Computed values

formula, symmetry, case, theory, remark, V/N [Å³/atom], experimental value
CdZnTe2, "P3m1, no. 156", -0.75% uniaxial deformation along [11-20], PET-MAD-S 1.6 (machine-learned potential), -, 32, -
Mn2SiTeO7, "Cm, no. 8", -2.4% equibiaxial strain in (001), GGA-PBEsol, -, 11, -
Cr2Te3 (chromium(III) telluride), "R-3, no. 148", +3.6% uniaxial deformation along [0001], SevenNet-l3i5 (machine-learned potential), -, 26, unstrained Cr2Te3 (P-31c): volume 24.27 Å³/atom (diffraction)
In4Al2P5Sb, "Cm, no. 8", -, GGA-PBEsol, -, 25, -
In5P2As3, "R3m, no. 160", -, GGA-PBEsol, -, 27, -
Al6O, "R-3m, no. 166", -, r²SCAN, -, 21, -
LiLaSb2, "P4/nmm, no. 129", -, GGA-PBEsol, -, 26, -
Ba2MnCrO6, "P4/mmm, no. 123", -, MACE-MPA-0 (machine-learned potential), not the ground state, 13, -
Si5Ge7P16, "P1, no. 1", -, r²SCAN, -, 21, -
AgCuAs2S2, Pmn21, -1% uniaxial strain along [100], PET-OMAD-S (machine-learned potential), -, 21, -
CoNi2Si6, P-3m1, -, revPBE, -, 13, -
ZrCo6Ge3Si3, "P-6m2, no. 187", +2% equibiaxial strain in (0001), GGA-PBEsol, -, 13, -
Mn2HgCd, "Fm-3m, no. 225", -, GGA-PBE, -, 18, -
SiO2 (silica), "P1, no. 1", -1.2% equibiaxial strain in (001), Vashishta (force field), -, 17, unstrained SiO2 (P1): volume 14.74 Å³/atom (diffraction)
rutile germanium dioxide, -, -, GGA-PBEsol, -, 9, volume 9.26 Å³/atom (diffraction)
ZnSnSb2 (zinc tin antimonide), "I-42d, no. 122", pressure: 2 GPa, MACE-MPA-0 (machine-learned potential), -, 31, -
Mg4MoN4, "P-43m, no. 215", -, GGA-PBEsol, -, 13, -
Zr2GaBi, "Amm2, no. 38", -, LDA, -, 21, -
Ga2PAs, "P3m1, no. 156", +1.6% uniaxial deformation along [0001], GFN1-xTB (tight binding), -, 23, -
TaNbAsP, "Imm2, no. 44", +1.5% equibiaxial strain in (010), GGA-PBEsol, -, 17, -
CsF (cesium fluoride), "F-43m, no. 216", -, PET-OMat-S+D3(BJ) (machine-learned potential), -, 36, CsF (Fm-3m): volume 27.11 Å³/atom (diffraction)
CdHgS2, Cm, +0.5% uniaxial strain along [100], AM05, -, 26, -
In8Te2Se3S3, Cm, -, rev-vdW-DF2, -, 30, -
Ba2OS, "R-3m, no. 166", -, GGA-PBEsol, -, 26, -